{"formula": "RbBr3", "sg": "R-3m", "xc": "r2SCAN+rVV10", "mass per unit volume [g/cc]": 4.05, "energy relative to competing phases [meV per atom]": 31, "cohesion energy [eV atom⁻¹]": 2.35}
{"formula": "K2Pd3O6", "sg": "P-1", "xc": "r²SCAN", "remark": "the magnetic order is undecided", "magnetic moment [μ_B/atom]": 0.00}
{"formula": "tetragonal LaNi4Ga2As2", "sg": "No. 139", "xc": "r²SCAN", "volume [Å³/atom]": 15.2}
{"formula": "orthorhombic NaCaAsO4", "sg": "No. 62", "xc": "r²SCAN", "enthalpy of formation [eV atom⁻¹]": -2.30}
{"formula": "monoclinic Li2AuP", "sg": "No. 15", "xc": "HSEsol", "enthalpy of formation [eV atom⁻¹]": -0.62}
{"formula": "rhombohedral NaCuZnTe2", "sg": "No. 160", "xc": "r²SCAN", "mass per unit volume [g/cc]": 5.31, "energy relative to competing phases [meV per atom]": 76, "cohesion energy [eV atom⁻¹]": 2.72}
{"formula": "titanite-type MnSi2O5", "xc": "r2SCAN+U", "enthalpy of formation [eV atom⁻¹]": -2.79}
{"formula": "K3V5O10", "sg": "P1", "xc": "GGA-PBE", "enthalpy of formation [eV atom⁻¹]": -2.20}
{"formula": "cubic K3AlF6 (potassium hexafluoroaluminate)", "sg": "No. 225", "case": "start: r²SCAN", "xc": "G₀W₀@r2SCAN", "minimum over k of Ec(k) − Ev(k) in r2SCAN-based G0W0 [eV]": 11.52, "ΔEg (direct minus fundamental, G0W0 from r²SCAN) [eV]": 0.00}
{"formula": "PbLuO2Cl", "sg": "P21/m", "xc": "r²SCAN", "volume [Å³/atom]": 19.3}
{"formula": "rhombohedral CoNiH2", "sg": "No. 166", "xc": "r²SCAN", "computed band gap Eg [eV]": 0.00}
{"formula": "orthorhombic TbPtGe2", "sg": "No. 71", "xc": "r²SCAN", "enthalpy of formation [eV atom⁻¹]": -0.96}
{"formula": "AgLa2CuSe4", "sg": "P21", "xc": "r²SCAN", "volume [Å³/atom]": 24.7}
{"formula": "monoclinic Mn5O8", "sg": "No. 12", "experiment": "volume 10.42 Å³/atom (diffraction)", "xc": "r²SCAN", "volume [Å³/atom]": 10.3}
{"formula": "trigonal LiIrSe2", "sg": "No. 164", "xc": "r2SCAN+rVV10", "mass per unit volume [g/cc]": 8.32, "energy relative to competing phases [meV per atom]": 19, "cohesion energy [eV atom⁻¹]": 4.40}
{"formula": "tetragonal AuGaSn", "sg": "No. 129", "xc": "r²SCAN", "K0 [GPa]": 79}
{"formula": "FeNbCl6", "sg": "C2", "xc": "r2SCAN+U", "remark": "the magnetic order is undecided", "maximum local moment m_max [Bohr magnetons]": 3.56, "μ_0M_s [T]": 0.00, "ferromagnetic stabilization energy relative to the lowest competing magnetic order [meV per magnetic atom]": -8}
{"formula": "tetragonal Mn2AsCl", "sg": "No. 99", "xc": "r2SCAN+U+rVV10", "magnetic moment [μ_B/atom]": 0.00}
{"formula": "tetragonal CsSrP", "sg": "No. 129", "xc": "HSE", "computed smallest direct gap [eV]": 2.13}
{"formula": "KSe", "sg": "P-62m", "xc": "GGA-PBE", "mass per unit volume [g/cc]": 2.74, "energy relative to competing phases [meV per atom]": -32, "cohesion energy [eV atom⁻¹]": 2.70}
{"formula": "Rb2NiMnBr6", "sg": "Fm-3m", "case": "compare: mixture", "xc": "GGA-PBE", "DFT-PBE atomic volume [Å³/atom]": 28.94, "formation energy ΔEf at the Perdew–Burke–Ernzerhof level [eV atom⁻¹]": -1.038, "max. atomic moment μ_max (PBE) [Bohr magnetons]": 4.16}
{"formula": "SrMn(PO4)2", "sg": "C2/c", "xc": "r2SCAN+U", "computed smallest direct gap [eV]": 2.29}
{"formula": "rhombohedral Ti15Ga2Sn3", "sg": "No. 160", "xc": "GGA-PBE", "magnetic moment [μ_B/atom]": 0.00}
{"formula": "monoclinic CsCuSe4", "sg": "No. 4", "xc": "r²SCAN", "enthalpy of formation [eV atom⁻¹]": -0.45}